| crystal | space group | method | longitudinal elastic wave velocity [km s⁻¹] | S-wave velocity VS [km s⁻¹] | characteristic Debye temperature Θ [K] | experiment |
|---|---|---|---|---|---|---|
| Yb2Ni12P7 | P-6 | r2SCAN+rVV10 | 5.79 | 2.93 | 426 | - |
| H-phase Ti2AlC | - | LAK | 8.92 | 5.64 | 765 | longitudinal speed of sound 8.525 km/s (polycrystal, ultrasonic speeds of sound), transverse speed of sound 5.423 km/s (polycrystal, resonant ultrasound spectroscopy), Debye temperature 741 K (polycrystal, from elastic constants, resonant ultrasound spectroscopy) |
| B33 ZrNi | Cmcm | optB86b-vdW | 5.13 | 2.27 | 294 | Debye temperature 270 K (CrB type) |
| chalcopyrite CuInS2 | - | MS2 | 4.72 | 2.30 | 275 | Debye temperature 264 K (bulk) |
| chalcopyrite CuFeS2 | - | LDA | 4.62 | 2.07 | 275 | longitudinal speed of sound 4.72 km/s (tetragonal chalcopyrite, ceramic, 300 K, ultrasonic 5 MHz transducer), transverse speed of sound 2.536 km/s (tetragonal chalcopyrite, ceramic, 300 K, ultrasonic 5 MHz transducer), Debye temperature 294 K (chalcopyrite) |
| body-centered cubic Na | - | optB88-vdW | 3.31 | 1.61 | 150 | longitudinal speed of sound 3310 m/s (bcc), transverse speed of sound 1.7 km/s (293 K), Debye temperature 158 K (low temperature limit) |
| HfRh | Pm-3m | vdW-DF3-opt2 | 4.03 | 1.31 | 160 | HfRh (phase not stated): Debye temperature 270 K (calorimetric, annealed 3 h at 1600 °C, low-temperature specific heat) |
| pyrite-type PtSb2 | Pa-3 | vdW-DF3-opt2 | 4.22 | 2.35 | 271 | Debye temperature 325 K (single crystal, 300 K, calorimetric, approximate, n-type, n = 2.26e18 cm-3 at 77 K, heat capacity) |
| AuBe5-type ZrNi5 | - | vdW-DF-cx | 6.15 | 3.30 | 477 | Debye temperature 485 K (AuBe5 type) |
| B3 AlAs | - | AM05 | 5.81 | 3.31 | 382 | longitudinal speed of sound 5.7 km/s (approximate, derived from GaAs/AlAs superlattice line frequencies with elastic model, along growth axis, Raman folded acoustic phonons), Debye temperature 416 K (single crystal) |
| Yb | Fm-3m | r2SCAN+rVV10 | 2.11 | 1.17 | 105 | Yb (fcc, Fm-3m): longitudinal speed of sound 1820 m/s; Yb (phase not stated): Debye temperature 120 K (calorimetric, low-temperature limit) |
| fcc Cu | - | r2SCAN | 5.10 | 2.50 | 363 | longitudinal speed of sound 5010 m/s (298 K, rolled), transverse speed of sound 2325 m/s (fcc), Debye temperature 315 K (3-layer polytype, calorimetric, Debye curve matched to heat capacity at half of 3R) |
| orpiment (As2S3) | - | vdW-DF3-opt2 | 3.44 | 2.07 | 226 | As2S3 (amorphous): longitudinal speed of sound 2.6 km/s (298 K), transverse speed of sound 1.49 km/s (290 K), Debye temperature 450 K (calorimetric, glass, from Cp-T curves up to Tg, ±50 K, heat capacity curves) |
| Nb | Im-3m | revPBE+D3 | 5.05 | 1.89 | 241 | longitudinal speed of sound 4.92 km/s (polycrystal, 293 K), transverse speed of sound 2.1 km/s (polycrystal, 293 K), Debye temperature 275 K (bcc, calorimetric, approximate) |
| Heusler Pd2HfAl | Fm-3m | OFR2 | 4.32 | 1.39 | 187 | Debye temperature 177 K (cubic Heusler, calorimetric, heat capacity) |
| Pd | Fm-3m | r2SCAN+D4 | 4.77 | 2.25 | 304 | longitudinal speed of sound 4.599 km/s (298 K, quasi-isotropic), transverse speed of sound 1932 m/s (polycrystal, 293 K), Debye temperature 274 K (fcc) |